Compound  Symmetry  System  Method  Remark  Result  expt.
Pb<sub>2</sub>BiNbO<sub>6</sub>  C2/m, monoclinic  -  r2SCAN  -  harmonic average of the effective mass of holes over crystal directions 0.490 m0; median of the optical transition energies 5.625 eV  -
C<sub>4</sub>H<sub>12</sub>F<sub>4</sub>O<sub>2</sub>Se<sub>2</sub>Sn<sub>2</sub>  P-1, triclinic  -  vdW-DF3-opt1  -  harmonic average of the effective mass of holes over crystal directions 2.281 m0  -
RbNaMoF6  P312  -  LDA  -  formation energy -2.89 eV/atom  -
TiNb<sub>3</sub>C<sub>4</sub>  Pmm2, orthorhombic  -  r2SCAN  -  calculated band gap 0.00 eV  -
CoGe<sub>2</sub>  C2/m, monoclinic  -  HISS  -  calculated band gap 0.00 eV  CoGe2 (phase not stated): band gap 0 eV (metallic, no gap)
ordered Sc<sub>0.5</sub>In<sub>0.25</sub>Al<sub>0.25</sub>N  Cm, monoclinic  -  PBEsol  -  electron effective mass 0.52 m0  -
NiCu<sub>5</sub>  Cmmm, orthorhombic  under 10 GPa  vdW-DF2  -  cell volume per atom 12.0 Å³/atom  -
ordered W<sub>0.5</sub>Mo<sub>0.5</sub>O<sub>3</sub>  R3m, rhombohedral  ε<sub>biax</sub> = -1% in the (0001) plane  HSE06  -  electron effective mass 0.79 m0  -
Ba<sub>2</sub>GeTe<sub>3</sub>  P-3m1, trigonal  -  HSE06  -  cell volume per atom 37.6 Å³/atom  -
Ca<sub>4</sub>PbSeI<sub>2</sub>  P2/m, monoclinic  -  rSCAN  doubtful: it includes the strain energy of another functional's geometry  formation energy -1.49 eV/atom  -
MgIn<sub>2</sub>HfO<sub>6</sub>  R-3, rhombohedral  -1.5% [1-100] uniaxial strain  r2SCAN  -  strain-induced change in total energy 2.002 meV per atom; uniaxial stress σ (positive in tension) -3.285 GPa  -
TaMo3Se7Te  P3m1  -  HSE06+D3(BJ)  -  electronic density of states near the Fermi level (within about 0.4 eV) 0.194 states/eV per atom  -
Pd<sub>2</sub>AgAuZn  Cmcm, orthorhombic  -  AM05  -  electronic density of states near the Fermi level (within about 0.2 eV) 0.286 states/eV per atom  -
Al<sub>2</sub>TeS<sub>4</sub>  C2/m, monoclinic  with the lattice vectors of In<sub>2</sub>TeS<sub>4</sub>  HSE06+D3  -  calculated E<sub>g</sub> (direct) 2.329 eV; VRH shear modulus G 8.30 GPa; Hill Young's modulus E<sub>H</sub> 18.54 GPa; isotropic Poisson ratio (VRH) 0.116  -
α-SnS  Pnma, orthorhombic  (001)-plane biaxial strain: +1.6%, cell clamped out of plane  LC-ωPBE  -  calculated band gap 5.67 eV  unstrained SnS (orthorhombic, Pnma): band gap 1.07 eV (ceramic)
C7H10O5  P21  at 3 GPa  GLLB-SC  -  calculated band gap 6.94 eV  -
1T-PtS2  P-3m1  +4.5% shear strain between [11-20] and [0001]  rVV10  -  strain-induced change in total energy 3.338 meV per atom; shear stress 1.238 GPa  -
Sc4IrCu3  P4/mmm  -  MACE-MPA-0 (machine-learned potential)  -  formation energy -0.47 eV/atom  -
ordered KAl<sub>0.5</sub>Ga<sub>0.5</sub>S<sub>2</sub>  C2, monoclinic  -  LDA  -  cell volume per atom 27.7 Å³/atom  -
Ni<sub>2</sub>AgCu<sub>5</sub>  C2/m, monoclinic  +1% [001] uniaxial strain  r2SCAN  -  cell volume per atom 12.0 Å³/atom  -
Cs<sub>2</sub>Li<sub>2</sub>ZrSe<sub>4</sub>  C222, orthorhombic  -  LDA  -  cell volume per atom 29.1 Å³/atom  -
CaAlBr<sub>6</sub>  Fm-3m, cubic  -  PBEsol  -  electronic density of states near the Fermi level (within about 0.2 eV) 0.910 states/eV per atom  -
CrMoC2  P-6m2  -  HSEsol  -  single-crystal elastic constant C13 207.6 GPa; single-crystal elastic constant C33 961.9 GPa; single-crystal elastic constant C44 309.6 GPa; isotropic Poisson ratio (VRH) 0.222; isotropic aggregate V<sub>P</sub> 9.852 km s⁻¹; aggregate shear-wave velocity V<sub>S</sub> 5.892 km s⁻¹  -
CuAlSTe  Ama2  -  HSE06  -  calculated band gap 0.68 eV  -